We ran DD-r2SCANH on CsNaPH (space group P3m1) (at 1 GPa) and found that its calculated lowest direct bandgap is 2.993 eV.
We ran WC on K₃TeO₄Cl (space group P4̄3m) and found that its calculated lowest direct bandgap is 3.370 eV.
When Sc₂GaAl₂N₅ (space group R3m) is calculated with r2SCAN+D3(BJ), the calculated lowest direct bandgap is 1.978 eV.
We ran PBE0 on AgCd₂InS₄ (space group I4̄2m) (at 6 GPa) and found that its calculated lowest direct bandgap is 2.566 eV.
When Pb2Nb2O7 (space group C2/m) (on the lattice of Sn2Nb2O7) is calculated with HSE, the calculated lowest direct bandgap is 4.037 eV.
When KSe (space group P6̄m2) is calculated with GGA-PBEsol, the calculated lowest direct bandgap is 1.107 eV.
When AgHg₂AlSe₂S₂ (space group Cm) is calculated with HSE, the calculated lowest direct bandgap is 0.930 eV.
We ran HSE on Ba₂In₂O₅ (space group Ima2) (+2% biaxial strain in the (001) plane) and found that its calculated lowest direct bandgap is 2.057 eV. In the lab, Ba2In2O5 (Ima2) shows an optical gap of 2.94 eV (at an unstated temperature, by diffuse reflectance spectroscopy, on a polycrystal).
When CaBePH (space group P3m1) is calculated with HSE, the calculated lowest direct bandgap is 3.063 eV and the directionally averaged hole effective mass (harmonic mean) is 0.437 m_e.
We ran HSE on MgZn₅O₆ (space group P3̄m1) (at 12 GPa) and found that its calculated lowest direct bandgap is 3.479 eV.
We ran SCAN+rVV10 on AgHSe (space group Aem2) (+3% biaxial strain in the (100) plane) and found that its calculated lowest direct bandgap is 2.014 eV.
When AcLaTl₂Se₂S₂ (space group P2/m) (+0.75% shear strain between [010] and [100]) is calculated with HSE, the calculated lowest direct bandgap is 2.683 eV.